With r2SCAN, we obtain for zinc metastannate (space group R32) (on the lattice of ZnPbO3) a G$_{VRH}$ of 37.67 GPa, a Hill-averaged Young's modulus of 101.8 GPa, a stiffness matrix element C11 of 204.1 GPa, a stiffness matrix element C12 of 103.5 GPa and a stiffness matrix element C13 of 52.53 GPa. Calculations on CdCl$_{3}$Li (space group Cmc2$_{1}$) with vdW-DF-C09 yield an effective mass of electrons of 0.44 m0. With r2SCAN, we obtain for Sc3Au2Zn4 (space group C2/m) a Zn-site bond length averaged over the 3 nearest neighbours of 2.531 Å. Calculations on CuDyPb (space group P4/nmm) with r2SCAN yield a calculated E$_{gap}$ of 0.00 eV. With GFN1-xTB (tight binding), we obtain for titanium carbide (space group P6$_{3}$/mmc) a V/N of 10.4 Å³/atom. As measured, TiC (Fm-3m) has a volume of 10.13 Å³/atom (diffraction). Calculations on LaNaO$_{6}$Zr$_{2}$ (space group R3) with r2SCAN-L yield a ΔE$_{f}$ of -3.38 eV atom⁻¹. With HSE06, we obtain for C$_{2}$CuK$_{2}$O$_{6}$ (space group Fdd2) (at 9 GPa) a total magnetic moment per atom of 0.09 μB per atom. Calculations on C$_{4}$H$_{9}$NO$_{4}$Se (space group Pc) (+1.6% biaxial strain in the (001) plane, other dimensions held) with PET-OMat-S+D3(BJ) (machine-learned potential) yield a strain energy E$_{s}$ of 0.506 meV per atom and a mean in-plane normal stress in the tension-positive convention of 0.530 GPa. With PBEsol, we obtain for CsCuF$_{3}$ (space group P4/mbm) (remark: doubtful) a ΔE$_{f}$ of -2.05 eV atom⁻¹. Calculations on PtSi2 (space group C2/m) with PBEsol yield a density of states within about 0.2 eV of the Fermi energy of 0.196 states/eV per atom. Calculations on Mg$_{3}$MnN$_{2}$O (space group P4/mmm) with TM yield a ΔE$_{f}$ of -1.18 eV atom⁻¹. With PBEsol, we obtain for MgPb$_{4}$SSe$_{4}$ (space group I4/m) a calculated E$_{gap}$ of 0.70 eV.